DFT results

At the DFT-HSE06 level, the (100) face of Zr$_2$AuC (#63) (4.9 Å thick film) shows a work function of 3.50 eV.

According to DFT-PBEsol, a (101)-oriented film of Sr$_2$Sb$_2$Te (film thickness ~12 Å, plane indexed on the ordered lattice, Bi replacing the outermost Sb atoms) has a mean distance to the nearest neighbour of 3.151 Å, a height between the outermost atoms of 10.93 Å and a distance from a replaced site to the nearest atom of the rest of the film of 2.994 Å.

At the DFT-HSE06 level, Ca$_{Ba}$ in Ba$_3$MnN$_3$ (#176) (1/12 substitution) (remark: doubtful) shows a net spin moment of the cell of 5.002 μB.

According to DFT-r2SCAN, a (11-20) film of LaZrPd2Sb2 (about 9 Å thick (on the ordered crystal's own axes), with Gd for the outermost La) has a computed band gap of 0.00 eV.

According to DFT-HSE06, the (100) face of CoPt$_2$Ni (#139) (3.8 Å thick film) (remark: doubtful: the cells may be in different spin or electronic states, so their differences needn't come from the stated change) has a work function of 5.02 eV.

According to DFT-PBEsol, the (110) face of U$_2$PtC$_2$ (#139) (4.9 Å thick film) has a work function of 2.57 eV.

According to MACE-MPA-0 (machine-learned potential), Zr$_4$I$_8$BrCl$_3$ (#8) (remark: doubtful: it includes the strain energy of another functional's geometry) has an energy of mixing from ZrI2Cl and ZrI2Br in the Amm2 structure of -0.277 meV/atom.

According to r²SCAN+SOC, Nb substituting for Ta (site 2 of 4) in Ta4WC2N3 (P3m1) (1 in 16) (remark: doubtful: it includes the strain energy of another functional's geometry) has a substitution energy of 0.04 eV.

According to DFT-PBEsol, the (010) surface of Ti3Ru (Cmcm) (4.4 Å film) has a surface energy of 2.19 J/m2.

According to PET-OMat-S (machine-learned potential), CdIn$_2$SnAs$_2$P$_2$ (#42) has a formation energy of -0.17 eV/atom.

According to SCAN, Li2RaSnSe4 (I-42m) has a computed band gap of 2.14 eV.

According to DFT-PBEsol, Cu$_{i}$ (q = 0) in KBaVF$_6$ (#156) (27-atom cell, chemical potentials of the pure elements) has a formation energy of 3.47 eV.

At the DFT-r2SCAN level, the (110) surface of FeNiZn2 (P4/mmm) (7.4 Å film) shows a magnetic moment of 0.63 μB/atom.

According to DFT-HSE06, NbAu$_2$Zn$_3$ (#123) has a density of states within about 0.2 eV of the Fermi level of 0.346 states/eV per atom.

According to revTPSS, the (100) face of YNbIr$_2$Sb$_2$ (#31) (8.9 Å thick film) has an electron affinity of 3.92 eV.

According to EV93, the (010) face of Au$_6$Ag$_5$Sn (#12) (4.4 Å thick film) has a work function of 3.87 eV.

At the DFT-HSE06 level, the (11-20) surface of Ru2NiCu5 (P3m1) (5.1 Å film) shows a work function of 4.25 eV.

At the DFT-PBEsol level, V$_{Sc}$ (q = 0) in RbScCr$_2$O$_8$ (#12) (48-atom cell, chemical potentials of the pure elements) (remark: doubtful: the cell, or its vacuum, may be too small for this result) shows a formation energy of 13.39 eV.

According to DFT-r2SCAN, W$_{Cu}$ in infinite-layer CaCuO$_2$ (1/8 substitution) has a lattice constant a of 3.893 Å, a lattice constant c of 3.167 Å, a mean distance from the doped site to its 4 nearest neighbours of 1.873 Å and a change in volume per atom of 3.227 %.

At the DFT-PBEsol level, V$_{Hf}$ (q = 0) in HfZrAuAg (#99) (32-atom supercell) shows a density of states within about 0.4 eV of the Fermi level of 0.597 states/eV per atom.

At the DFT-PBEsol level, Se$_{As}$ in ordered ScAs$_{0.25}$Sb$_{0.75}$ (#65) (1/4 substitution) shows a density of states within about 0.4 eV of the Fermi level of 0.233 states/eV per atom.

According to DFT-r2SCAN, RbSbF$_3$Br (#2) has a volume of 22.5 Å³/atom. Experimentally, RbSbF3Br (P-1) has a volume of 22.29 Å³/atom (diffraction).

At the r²SCAN+D3(BJ)-ATM level, the (001) face of Sr$_2$CuP$_2$O$_8$ (#12) (18.8 Å thick film) (remark: not the ground state) shows a magnetic moment of 0.08 μB/atom.

At the DFT-HSE06 level, the (010) surface of Ca3Mg2In3 (Immm) (9.8 Å film) shows a computed band gap of 0.00 eV.